First-principles data

## Zr3C2N in No. 139
HISS results
wavenumber of the lowest-lying optical phonon at the Brillouin zone centre (negative if imaginary): 194.5 cm⁻¹

## Ti4Ag in No. 139, shear strain of +1.5% between the [100] and [001] directions
HSE06 hybrid DFT results
computed Eg: 0.00 eV

## CuCaF4 in No. 14
HSE06 hybrid DFT results
computed Eg: 5.16 eV

## PdBaSi2Ge in No. 42
DFT (PBEsol) results
average distance from Ge to its 4 nearest neighbors: 2.636 Å

## KNa2Bi in Fm-3m
DFT-LDA results
bulk modulus K: 21 GPa

## LuCsO2 in No. 194
PET-OMAD-S (machine-learned potential) results
cell volume per atom: 17.2 Å^3/atom

## GaIn2YN4 in No. 111
DFT (PBEsol) results
remark: doubtful
static relative permittivity: 13.0

## cooperite (PtS), pressure: 6 GPa
HSE06 hybrid DFT results
computed Eg: 1.63 eV
observed: PtS (P42/mmc) at ambient pressure: optical gap = 0.8 eV (300 K, direct)

## ZnBeMgTe3 in No. 44
DFT (PBEsol) results
maximum zone-centre phonon frequency ω_max of the modelled cell: 452.6 cm⁻¹

## MnCo4Fe in No. 191, -1.2% [0001] uniaxial strain
DFT-LDA results
remark: doubtful
magnetization M: 0.55 μ_B/atom

## rhombohedral TiBaO3, +1.5% [11-20] uniaxial strain, lateral dimensions fixed
HSE06 hybrid DFT results
computed Eg: 3.85 eV
observed: unstrained TiBaO3 (P4mm): band gap = 3.2 eV

## Li3PO4 in No. 121
r2SCAN+D3(BJ) results
electron effective mass: 0.61 mₑ